DFT results

We ran AK13 on gold at the nickel position in monoclinic NiRb$_2$As$_2$ (space group No. 15) (1/6 substitution) and found that its calculated widest DOS gap near the Fermi level E$_F$ is 0.361 eV and its calculated energy separation between the highest filled and lowest empty states is 0.000 eV.
When elpasolite BiAgCs$_2$Cl$_6$ is calculated with HSE06, the calculated widest DOS gap near the Fermi level E$_F$ is 2.832 eV and the calculated energy separation between the highest filled and lowest empty states is 2.832 eV. In experiments on BiAgCs2Cl6 (Fm-3m), the band gap is 2.77 eV (double perovskite).
We ran DD-r2SCANH on a neutral Ag interstitial in KAgF4 (space group I4/mcm) (24-atom cell) (remark: doubtful) and found that its calculated widest DOS gap near the Fermi level E$_F$ is 2.573 eV.
We ran HSE06 on trigonal AlGa$_5$P$_3$As$_3$ (space group No. 156) and found that its calculated widest DOS gap near the Fermi level E$_F$ is 1.811 eV and its calculated energy separation between the highest filled and lowest empty states is 1.811 eV.
When bismuth at the germanium position in CdGeP$_2$ chalcopyrite (1/10 substitution) is calculated with MGGAC, the calculated widest DOS gap near the Fermi level E$_F$ is 0.771 eV and the calculated energy separation between the highest filled and lowest empty states is 0.497 eV. As measured, undoped CdGeP2 (I-42d) has a band gap of 1.8 eV.
When a neutral In vacancy in InGaP2 (space group P3m1) (36-atom cell) is calculated with LDA (remark: doubtful), the calculated widest DOS gap near the Fermi level E$_F$ is 0.436 eV. In the lab, undoped InGaP2 (alloy, F-43m) shows a band gap of 1.9 eV (295 K).
When vanadium at the tin position in stannite-type SnZnAg$_2$S$_4$ (1/4 substitution) is calculated with r²SCAN, the calculated widest DOS gap near the Fermi level E$_F$ is 0.516 eV and the calculated energy separation between the highest filled and lowest empty states is 0.516 eV.
When arsenic at the selenium position (site 5 of 5) in trigonal Sn$_3$Zr$_2$S$_5$Se$_5$ (space group No. 156) (1/15 substitution) is calculated with HSE06+D3(BJ) (remark: doubtful), the calculated widest DOS gap near the Fermi level E$_F$ is 0.577 eV.
When a neutral hafnium vacancy defect in a sheet of PtHfSe$_2$Te$_2$ (periodic cell with 36 atoms) is calculated with HSE06, the calculated widest DOS gap near the Fermi level E$_F$ is 0.523 eV and the calculated energy separation between the highest filled and lowest empty states is 0.000 eV.
When a neutral oxygen vacancy defect (next to 2 Ga and 1 Ta) in tetragonal TaGaO$_4$ (space group No. 109) (periodic cell with 48 atoms) is calculated with AK13, the calculated widest DOS gap near the Fermi level E$_F$ is 2.424 eV and the calculated energy separation between the highest filled and lowest empty states is 2.424 eV. Measurements on undoped TaGaO4 (P2/c) find a band gap of 4.61 eV (powder, diffuse reflectance).
When selenium at the chlorine position in triclinic TlThTe$_2$Cl (space group No. 2) (1/6 substitution) is calculated with B3PW91, the calculated widest DOS gap near the Fermi level E$_F$ is 1.549 eV and the highest spin moment of any atom is 0.317 μB.
When Ge substituting for Si in MgZnSiO4 (space group C2/m) (1 in 4) is calculated with SG4, the calculated widest DOS gap near the Fermi level E$_F$ is 2.883 eV and the calculated energy separation between the highest filled and lowest empty states is 2.883 eV.
When trigonal Al$_5$InN$_6$ (space group No. 156) is calculated with LDA, the calculated widest DOS gap near the Fermi level E$_F$ is 1.550 eV and the calculated energy separation between the highest filled and lowest empty states is 1.550 eV.
We ran mBJ on gallium at the indium position in tetragonal AlInMgTe$_4$ (space group No. 82) (1/5 substitution) and found that its calculated widest DOS gap near the Fermi level E$_F$ is 2.027 eV and its calculated energy separation between the highest filled and lowest empty states is 2.027 eV.
When a neutral Bi-on-Se antisite (site 2 of 2) in HBiSe2O6 (space group Cmc21) (60-atom cell) is calculated with r2SCAN+D3(BJ), the calculated widest DOS gap near the Fermi level E$_F$ is 3.107 eV and the calculated energy separation between the highest filled and lowest empty states is 0.437 eV.
When sulfur at the oxygen position (site 3 of 3) in monoclinic BaI$_2$O$_6$ (space group No. 15) (1/24 substitution) is calculated with r2SCAN+D4 (remark: doubtful: it relaxed to a cell whose proportions differ from the given one's by over 8%), the calculated widest DOS gap near the Fermi level E$_F$ is 2.971 eV and the calculated energy separation between the highest filled and lowest empty states is 2.971 eV.
When a neutral Cd-on-Co antisite in CdCoC2O6 (space group R-3) (40-atom cell) is calculated with LC-ωPBE (remark: doubtful), the calculated widest DOS gap near the Fermi level E$_F$ is 10.07 eV.
We ran HISS on O substituting for S (site 2 of 3) in LaS2 (space group Pnma) (1 in 32) and found that its calculated widest DOS gap near the Fermi level E$_F$ is 1.619 eV and its calculated energy separation between the highest filled and lowest empty states is 1.619 eV.
When tetragonal Al$_4$In$_{11}$CdSb$_{16}$ (space group No. 82) is calculated with HSE06, the calculated widest DOS gap near the Fermi level E$_F$ is 0.712 eV and the calculated energy separation between the highest filled and lowest empty states is 0.000 eV.
We ran LDA+U on niobium at the silicon position in tetragonal SiS$_2$ (space group No. 122) (1/8 substitution) (remark: doubtful) and found that its calculated widest DOS gap near the Fermi level E$_F$ is 1.440 eV.
We ran vdW-DF on rhombohedral IrSr$_3$O$_6$ (space group No. 148) (remark: not the ground state) and found that its calculated widest DOS gap near the Fermi level E$_F$ is 0.257 eV and its calculated energy separation between the highest filled and lowest empty states is 0.257 eV.
When InGa7P6Sb2 (space group Pm) is calculated with evGW@r2SCAN, the calculated widest DOS gap near the Fermi level E$_F$ is 1.176 eV and the calculated energy separation between the highest filled and lowest empty states is 1.176 eV.
When TiSnS4 (space group P2221) is calculated with GW (G0W0@r2SCAN), the calculated widest DOS gap near the Fermi level E$_F$ is 2.815 eV and the calculated energy separation between the highest filled and lowest empty states is 2.815 eV.
We ran r²SCAN on orthorhombic RbPS$_3$ (space group No. 71) and found that its calculated widest DOS gap near the Fermi level E$_F$ is 2.087 eV and its calculated energy separation between the highest filled and lowest empty states is 2.087 eV.
We ran LDA on a neutral As-on-Ga antisite (site 2 of 2) in Ga3Al5As8 (space group Cm) (64-atom cell) and found that its calculated widest DOS gap near the Fermi level E$_F$ is 0.363 eV and its calculated energy separation between the highest filled and lowest empty states is 0.264 eV.
When trigonal Sn$_4$ZrS$_4$Se$_6$ (space group No. 156) is calculated with LDA, the calculated widest DOS gap near the Fermi level E$_F$ is 0.415 eV and the calculated energy separation between the highest filled and lowest empty states is 0.415 eV.
When orthorhombic GaIn$_6$P$_7$ (space group No. 44) is calculated with HSE06, the calculated widest DOS gap near the Fermi level E$_F$ is 1.469 eV and the calculated energy separation between the highest filled and lowest empty states is 1.469 eV.
We ran revPBE0 on RuAl2 (space group I4/mmm) (remark: doubtful) and found that its calculated widest DOS gap near the Fermi level E$_F$ is 1.189 eV and its calculated energy separation between the highest filled and lowest empty states is 1.189 eV. In the lab, RuAl2 (Fddd) shows a band gap of 0.3 eV (polycrystal, 95% dense, Arrhenius fit of resistivity above 500 K).
When a neutral hydrogen vacancy defect in orthorhombic LiH$_2$SeI (space group No. 51) (periodic cell with 40 atoms) is calculated with CAM-B3LYP (remark: doubtful), the calculated widest DOS gap near the Fermi level E$_F$ is 4.270 eV.
We ran LC-ωPBE on a neutral palladium vacancy defect in triclinic Ag$_2$PdF$_5$ (space group No. 2) (periodic cell with 32 atoms) (remark: doubtful) and found that its calculated widest DOS gap near the Fermi level E$_F$ is 4.927 eV.
We ran B1WC on a neutral carbon-on-sulfur antisite defect in orthorhombic LiCNS (space group No. 62) (periodic cell with 32 atoms) (remark: doubtful) and found that its calculated widest DOS gap near the Fermi level E$_F$ is 2.363 eV.
We ran HSE06 on tetragonal TiSiC$_2$ (space group No. 115) and found that its calculated widest DOS gap near the Fermi level E$_F$ is 1.055 eV and its calculated energy separation between the highest filled and lowest empty states is 1.055 eV.